Calculated properties

- SiO2 (Ibam), -3.6% (010) biaxial strain: r²SCAN+D4 (remark: without LO-TO splitting) highest optical phonon frequency at Γ 1258 cm⁻¹; vs experiment: unstrained SiO2 (rutile (stishovite), P42/mnm): highest zone-centre phonon 967 cm⁻¹ (Raman scattering)
- AgIn2PS2 (I-4m2): PET-MAD-S 1.6 (machine-learned potential) bulk modulus K 57 GPa
- Cs2AgAuTiS4 (C222): hybrid DFT (HSE06) computed band gap 2.2 eV
- SrIn2Se4 (I422), in the CaIn2Se4 lattice: r²SCAN+D3(BJ) (remark: without LO-TO splitting) highest optical phonon frequency at Γ 255 cm⁻¹
- Pd3Al (Pm-3m): PBEsol+SOC D(E) averaged from about 0.2 eV below to about 0.2 eV above E_F 0.800 states/eV per atom, mean Fermi speed 3.444 10⁵ m/s
- LiH2I (Pmmn): rVV10 average volume per atom 20 Å^3/atom
- ordered CdAs1.25P0.75 (P2): PET-OMAD-S (machine-learned potential) average volume per atom 24 Å^3/atom
- KSe8 (I4/mmm): MACE-MPA-0 (machine-learned potential) G_VRH 2.15 GPa, VRH Young's modulus 6.21 GPa, Poisson's ratio from the Hill-averaged bulk and shear moduli 0.441, isotropic aggregate V_P 2.437 km/s, speed of sound (shear waves, polycrystal) 0.791 km/s, θ_D^el 81.21 K
- Sn2Pb3Si3 (Amm2): N12 average volume per atom 31 Å^3/atom
- Cd3In2GaAs3S3 (Cm): DFT-PBEsol average volume per atom 25 Å^3/atom
- Ga2Al4P3As3 (P-4m2): DFT-PBEsol ΔH_f -0.4 eV/atom
- Cs2YbCl4 (I4/mmm): SevenNet-0+D3(BJ) (machine-learned potential) lowest Γ-point phonon frequency excluding acoustic modes (imaginary reported as negative) 28.22 cm⁻¹
- MoW3 (Immm), +2% biaxial strain in the (010) plane, other dimensions held: EAM (force field) energy difference ΔE with respect to the unstrained lattice 25.68 meV per atom, mean in-plane stress (negative in compression) 12.31 GPa
- Pt3S (Cmcm): DFT (r2SCAN) D(E) averaged from about 0.2 eV below to about 0.2 eV above E_F 0.607 states/eV per atom
- Ti5Pd (Cmmm): MACE-MPA-0 (machine-learned potential) ΔH_f -0.2 eV/atom
- Ta2WMo (F-43m): hybrid DFT (HSE06) average volume per atom 17 Å^3/atom
- NaMgAsO4 (I-4): PET-OMat-S+D3(BJ) (machine-learned potential) lowest Γ-point phonon frequency excluding acoustic modes (imaginary reported as negative) 146.2 cm⁻¹, mean κ_lat (T = 300 K) 4.390 W/m-K, phonon thermal conductivity perpendicular to the c-axis at room temperature 4.741 W/m-K, lattice contribution to the c-axis thermal conductivity at room temperature 3.689 W/m-K, average lattice thermal conductivity of the isotopically pure crystal at room temperature 4.396 W/m-K
- Cd2MgSe2Te (Immm): DFT (r2SCAN) D(E) averaged from about 0.2 eV below to about 0.2 eV above E_F 0.063 states/eV per atom
- Zn2SSe (P3m1), at 1 GPa: GLLB-SC computed band gap 2.7 eV
- CuInSn (P21/m): DFT-PBEsol electrical resistivity at 300 K 12 micro-ohm cm
- W3Fe5 (P4/mmm), under 4.5 GPa: MACE-MPA-0 (machine-learned potential) (remark: without LO-TO splitting) highest optical phonon frequency at Γ 212 cm⁻¹
- Mg2SSe (P-4m2): DD-PBE0 computed direct gap E_g,dir 4.364 eV
- TiP2O6F2 (P-3m1): r²SCAN+D3(BJ) lowest Γ-point phonon frequency excluding acoustic modes (imaginary reported as negative) -54.82 cm⁻¹
- TiNi5 (Cmmm), ε_[001] = -3%, uniaxial: DFT (r2SCAN) average volume per atom 11 Å^3/atom
- Cd3HgSe2STe (Cm): AM05 average volume per atom 29 Å^3/atom
- Gd2S3-type Y2O3: r²SCAN+D3(BJ)-ATM average high-frequency dielectric constant 4.393, orientationally averaged refractive index in the long-wavelength limit 2.096; vs experiment: Y2O3 (Ia-3): electronic permittivity 3.64, refractive index 1.89 (polycrystal, at 1060 nm)
- Pt5AgSi (P4/mmm): optB88-vdW average volume per atom 16 Å^3/atom
- Cs2Hg3Hf2S8 (P-1): hybrid DFT (HSE06) average volume per atom 31 Å^3/atom
- Co2AlSi2 (P-3m1), +1% (0001) biaxial strain: PET-OMat-S (machine-learned potential) lowest Γ-point phonon frequency excluding acoustic modes (imaginary reported as negative) 191.9 cm⁻¹
- BaLaCuSe4 (I4mm): MS1 D(E) averaged from about 0.2 eV below to about 0.2 eV above E_F 0.238 states/eV per atom
- HfNb2AlC4 (Pmmm): DFT (r2SCAN) D_calc 8.161 g/cc, average nearest-neighbor distance ⟨d_NN⟩ 2.205 angstrom, lattice constant a 3.167 angstrom, cell length b 4.489 angstrom, c-axis length 6.288 angstrom, mean Nb-site bond distance (CN = 6) 2.236 angstrom
- V2TaNbC4 (P2/m): DFT (r2SCAN) D(E) averaged from about 0.2 eV below to about 0.2 eV above E_F 0.405 states/eV per atom